Formula  Space group  System  expt.  Theory  Mean atomic volume [Å³/atom]
C15 HfCo2  Fd-3m  -  volume = 13.68 Å³/atom (diffraction)  PBE  13.6
MnFeCo  #107  -  -  PBEsol  10.9
ordered AgIn$_{0.5}$Ga$_{0.5}$Se$_2$  #17  (2+2) SL  -  PBEsol  25.8
Ga$_4$PAsBiSb  #8  (1+1) SL  -  r2SCAN  25.8